Calculated properties

Crystal	Space group	System	Functional	Remark	Result	experimental value
tetragonal VNbS4	I-4m2	-	DFT (PBEsol)	-	calculated band gap Eg 0.00 eV	-
MnTi2O4	Fd-3m	-	PBE+U	-	formation enthalpy -2.93 eV/atom	-
tetragonal Ga2AlPAs2	I-4m2	-	GFN1-xTB (tight binding)	-	c44 40.11 GPa	-
cubic WAu	Pm-3m	-	DFT (PBE)	without LO-TO splitting	top zone-centre optical mode 98 cm⁻¹	-
trigonal SnSSe	P3m1	-	PBE+D3(BJ)	-	theoretical density 5.574 g/cc; average nearest-neighbor distance 2.720 Å; a-axis lattice constant 3.730 Å; lattice constant c 22.72 Å; average distance from the Sn site to its 6 nearest neighbors 2.736 Å	-
tetragonal Co3Pt2Cu3	P-4m2	ε_[001] = +2.25%, uniaxial	EAM (force field)	-	mean atomic volume 11.9 A^3/atom	-
RDP (RbH2PO4)	I-42d	-	DFT (PBE)	-	energy per atom referenced to the P21/c structure 3.18 meV atom⁻¹	-
rhombohedral Pb2Hg2S3Se	R3m	-	r2SCAN+rVV10	-	mean atomic volume 30.6 A^3/atom	-
NbPtTe4	P2/m	-	PBE+D3(BJ)	-	formation enthalpy -0.24 eV/atom	-
2H-WTe2	-	+1.5% biaxial strain parallel to (0001)	PBE0@PBE	-	calculated band gap Eg 1.76 eV	WTe2 (Pmn21): band gap = 0.07 eV (nanostructure, 1 layer, micro-focus laser ARPES at 30-40 K)
beta-quartz SiO2	-	ε_[0001] = +1%, uniaxial	DFT (r2SCAN)	-	mean atomic volume 13.7 A^3/atom	unstrained SiO2 (P6222): volume = 13.23 Å³/atom (diffraction)
LiAgF2	Pmn21	-	DFT (PBE)	-	conduction-band effective mass 0.73 m₀	-